Crystal, Symmetry, System, measured, Functional, Remark, Result
NbRu7, Fmm2, -, -, TM, -, computed band gap 0.00 eV
SrMn2As2, P-3m1, using the SrMn2P2 cell parameters, "unstrained SrMn2As2 (trigonal CaAl2Si2-type, P-3m1): ordered moment 3.6 μB (for Mn, neutron diffraction)", MS0, -, largest spin moment on one atom 3.071 μB
ScTaAg8, P4/m, -, -, HSE06, -, elastic constant C33 132.9 GPa; elastic constant C44 69.27 GPa; Poisson's ratio (Hill average) 0.331; longitudinal speed of sound in a polycrystal 3.983 km/s; transverse speed of sound in a polycrystal 2.003 km/s; elastic Debye temperature 257.1 K
ScRhAu2, P4/mmm, -, -, AM05, -, bulk modulus 178 GPa
La2Si2Te, R-3m, -, -, PET-OMat-S (machine-learned potential), -, lowest optical phonon at the zone centre (negative if imaginary) 96.38 cm⁻¹
zinc-blende AlP, F-43m, +1% [110] uniaxial strain, "unstrained AlP (zincblende, F-43m): refractive index 3 (at 500 nm)", HSE06+BSE, -, refractive index at 589 nm with excitons 3.105
MgSc2SnO6, R3, -, -, PBEsol, -, mean electron mass 0.54 m_e
Rh4Bi4Se3S, R3, -0.8% [11-20] uniaxial strain, -, HSE06, -, computed smallest direct gap 1.266 eV
MgZn3Se2Te2, P3m1, -, -, PET-MAD-S 1.6 (machine-learned potential), -, volume 26.7 Å³/atom
LaRu2SiAs, I4mm, P = 2 GPa, -, PET-MAD-S 1.6 (machine-learned potential), without LO-TO splitting, top optical phonon 334 cm-1
YAlSe3, R3m, -, -, rVV10, -, volume 25.4 Å³/atom
Mg2ZnO3, I4/mmm, -, -, PBEsol0, -, volume 9.2 Å³/atom
alpha-Sc, -, -, volume 24.81 Å³/atom (diffraction), SevenNet-l3i5 (machine-learned potential), -, volume 24.7 Å³/atom
Pt4Zn3Al, I4/mmm, -, -, r²SCAN, without LO-TO splitting, top optical phonon 305 cm-1
RuIrGa2, P4/mmm, -, -, r2SCAN+rVV10, -, density of states within about 0.4 eV of the Fermi level 0.403 states/eV per atom
CoGaGe, F-43m, -, -, HISS, -, volume 14.1 Å³/atom